Gd2Mo2O7 (space group I41/a)
functional: r2SCAN+U
magnetic moment: 1.64 μB/atom
experiment: Gd2Mo2O7 (cubic pyrochlore, Fd-3m): saturation moment per atom 1.436 μB (powder, 2.5 K, magnetisation)

Cs5Nb2S4Cl9 (space group Immm)
functional: PBE
magnetic moment: 0.00 μB/atom

TbHfF₇ (space group P2₁/m, No. 11)
functional: PBE
remark: 4f moments left out
magnetic moment: 0.00 μB/atom

Ag₃W₃O₁₀ (space group P2/m, No. 10)
functional: PBEsol
magnetic moment: 0.00 μB/atom

LuNiIn (space group P-62m)
functional: r2SCAN
magnetic moment: 0.00 μB/atom

ferric arsenate (space group Pc, No. 7)
functional: r2SCAN+U
magnetic moment: 0.00 μB/atom

EuZnSn (space group P6₃/mmc, No. 194)
functional: r2SCAN
magnetic moment: 2.34 μB/atom

K₃CeF₇ (space group Pmn2₁, No. 31)
functional: r2SCAN+U
magnetic moment: 0.00 μB/atom

KAu₃Sn₂ (space group C2/c, No. 15)
functional: r2SCAN
magnetic moment: 0.00 μB/atom

Sr₂NiRuO₆ (space group I4/m, No. 87)
functional: r2SCAN
remark: the magnetic order is undecided
magnetic moment: 0.40 μB/atom

Cr(SeO₃)₂ (space group P2₁/c, No. 14)
functional: r2SCAN+rVV10
magnetic moment: 0.22 μB/atom

iron(III) oxide (space group P1̄, No. 2)
functional: r2SCAN
magnetic moment: 0.50 μB/atom
experiment: Fe2O3 (maghemite): saturation moment per atom 0.472 μB (powder)